Simulation summary

La$_6$As$_2$SbBi$_3$ in C2/m / DFT (PBEsol) / volume 32.6 Å³/atom
Ca2SmIr in Cmcm / DFT (PBEsol) / volume 28.7 Å³/atom
CSi$_5$ in C222, +4.5% biaxial strain in the (010) plane / DFT (r2SCAN) / volume 17.2 Å³/atom
Ga$_2$AlB$_2$N$_5$ in R3m / DFT (r2SCAN) / volume 9.0 Å³/atom
Pt2Al in P63/mmc / DFT (r2SCAN) / volume 14.7 Å³/atom
Tl2GeClBr3 in Immm / DFT (PBEsol) / volume 31.7 Å³/atom
4H-Ge / BLYP / volume 25.7 Å³/atom [observed: Ge (Fd-3m): volume = 22.64 Å³/atom (298 K, diffraction)]
MgZrRuRh in P$\bar{4}$2m / DFT (PBEsol) / volume 15.8 Å³/atom
NbAl$_2$Co in I4/mmm, spins alternating (001) planes / DFT (PBEsol) / volume 14.3 Å³/atom
Ag2PdO2 in Immm, +1% biaxial strain in the (010) plane / DFT (PBEsol) / volume 13.4 Å³/atom [observed: unstrained Ag2PdO2 (Immm): volume = 13.56 Å³/atom (diffraction)]
Si in P43212 / DFT (r2SCAN) / volume 18.3 Å³/atom [observed: Si (Fd-3m): volume = 20.02 Å³/atom (diffraction)]
CaYSe$_2$ in Fd$\bar{3}$m / DFT (r2SCAN) / volume 24.8 Å³/atom
FeGeO2 in P4/nmm / rev-vdW-DF2 (remark: not the ground state) / volume 14.1 Å³/atom
Fe$_4$Co$_3$PtB$_4$ in Amm2 / DFT (r2SCAN) / volume 9.4 Å³/atom
SiGeS4 in C2 / hybrid DFT (HSE06) / volume 23.4 Å³/atom
Rb$_2$AlGaS$_4$ in C2 / DFT (r2SCAN) / volume 32.4 Å³/atom